We ran DFT-LDA on SnMo3S5Se3 (P3m1, no. 156) (remark: doubtful: it includes the strain energy of another functional's geometry) and found that its ΔE_f is -0.69 eV atom⁻¹.
When GaMn (Pm-3m, no. 221) is calculated with PET-OMat-S (machine-learned potential), the ΔE_f is -0.07 eV atom⁻¹.
We ran PBE+U on Pd2EuSb2 (P4/nmm, no. 129) and found that its ΔE_f is -0.78 eV atom⁻¹.
When TiNiGe2 (Pmn21) is calculated with PET-OMat-S (machine-learned potential), the ΔE_f is -0.32 eV atom⁻¹.
When Mo4SSe5Te2 (Pm, no. 6) is calculated with PET-OMAD-S+D3(BJ) (machine-learned potential), the ΔE_f is -0.62 eV atom⁻¹.
We ran SevenNet-l3i5 (machine-learned potential) on Ru3TaTi2 (P4/mmm, no. 123) and found that its ΔE_f is -0.66 eV atom⁻¹.
We ran DFT-LDA on strontium hafnium oxide (Cmcm, no. 63) (remark: doubtful: it includes the strain energy of another functional's geometry) and found that its ΔE_f is -3.71 eV atom⁻¹. When SrHfO3 (Pnma) is measured, the formation enthalpy is -1784 kJ/mol (298 K, Kubaschewski's thermochemical tables).
When TaTiCa2O6 (I4/m, no. 87) is calculated with DFT (PBEsol), the ΔE_f is -3.14 eV atom⁻¹.
When ZnMnCd2Te4 (Cm, no. 8) is calculated with DFT (PBEsol), the ΔE_f is -0.26 eV atom⁻¹.
When CSi11 (P3m1, no. 156) is calculated with rVV10 (remark: doubtful: it includes the strain energy of another functional's geometry), the ΔE_f is 0.16 eV atom⁻¹.
We ran DFT (PBE) on CuCo7Nb4 (P2/m, no. 10) and found that its ΔE_f is -0.12 eV atom⁻¹.
When Ag4NaP2 (R-3m, no. 166) is calculated with SevenNet-0 (machine-learned potential), the ΔE_f is -0.02 eV atom⁻¹.
We ran SevenNet-0 (machine-learned potential) on Cd2Ge2N3I3 (R3) and found that its ΔE_f is 0.13 eV atom⁻¹.
When AlInSc2N4 (P2/m, no. 10) is calculated with MACE-MPA-0+D3(BJ) (machine-learned potential), the ΔE_f is -1.29 eV atom⁻¹.
We ran DFT (PBE) on CoFe5B6 (Amm2, no. 38) and found that its ΔE_f is -0.37 eV atom⁻¹.
When SnSi6C7 (R3m, no. 160) is calculated with PET-OMat-S (machine-learned potential), the ΔE_f is -0.03 eV atom⁻¹.
We ran DFT (PBE) on Be2AlN2Cl (P-6m2) and found that its ΔE_f is -0.80 eV atom⁻¹.
We ran SCAN on YSc3In3N7 (R3m) (remark: doubtful: it includes the strain energy of another functional's geometry) and found that its ΔE_f is -1.18 eV atom⁻¹.
When zinc-blende SiGe (F-43m) is calculated with DFT (PBEsol), the ΔE_f is 0.01 eV atom⁻¹.
When SnCsBrI2 perovskite (P4/mmm, no. 123) is calculated with r2SCAN meta-GGA, the ΔE_f is -1.28 eV atom⁻¹.
We ran PET-OMat-S (machine-learned potential) on Mg4As2Te (P-6m2, no. 187) and found that its ΔE_f is -0.46 eV atom⁻¹.
When LuMn6GaGe5 (P6mm) is calculated with DFT (PBE), the ΔE_f is -0.28 eV atom⁻¹.
We ran r²SCAN+D3(BJ) on tetragonal hafnium(IV) oxide and found that its ΔE_f is -3.79 eV atom⁻¹. Experiment gives HfO2 (phase not stated) a formation enthalpy of -1118 kJ/mol.
We ran DFT-LDA on Ga5P2As2Sb (R3m, no. 160) and found that its ΔE_f is -0.27 eV atom⁻¹.